Mg5Ga4Ge [P4/mmm] was studied in DFT (r2SCAN), where its atomic volume equals 18.5 Å³ per atom. Ca₃AgZn₂ [P4/mmm] was studied in DFT (r2SCAN), where its atomic volume equals 24.6 Å³ per atom. Experiment gives Ca2BN2F (Pnma) a volume of 13.91 Å³/atom (diffraction). Within DFT (r2SCAN), Ca₂BN₂F [Pnma] is found to have an atomic volume of 13.8 Å³ per atom. CaLaZn [I4mm] was studied in DFT (r2SCAN), where its atomic volume equals 30.8 Å³ per atom. Within DFT (r2SCAN), Cu(PF₆)F [Imma] is found to have an atomic volume of 12.9 Å³ per atom. Sc₅Si₄ [Pnma] was studied in DFT (r2SCAN), where its atomic volume equals 19.0 Å³ per atom. Within r²SCAN+rVV10, PbPtBr6 [C2/c] is found to have an atomic volume of 29.6 Å³ per atom. Mn2CoAl [P4mm] was studied in DFT (r2SCAN), where its atomic volume equals 12.8 Å³ per atom. Within r²SCAN+rVV10, C₁₅H₁₀ClNO [P1̄] is found to have an atomic volume of 10.0 Å³ per atom. Tb3Au3Ga8 [Immm] was studied in DFT (r2SCAN), where its atomic volume equals 18.7 Å³ per atom. KCuTiSe3 [P21/m] was studied in DFT (r2SCAN), where its atomic volume equals 23.4 Å³ per atom. Within r²SCAN+U, LiAc3Cr2O9 [C2] is found to have an atomic volume of 12.0 Å³ per atom. Mg₂FeCuGa₄ [Amm2] was studied in DFT (r2SCAN), where its atomic volume equals 16.0 Å³ per atom. Within DFT (r2SCAN), MgPtZn4 [P6/mmm] is found to have an atomic volume of 14.6 Å³ per atom. CaMg₂Pd₂ [I4/mmm] was studied in DFT (r2SCAN), where its atomic volume equals 20.8 Å³ per atom. Within r²SCAN+U+rVV10, CdI2-type TiCl2 [P-3m1] is found to have an atomic volume of 22.9 Å³ per atom.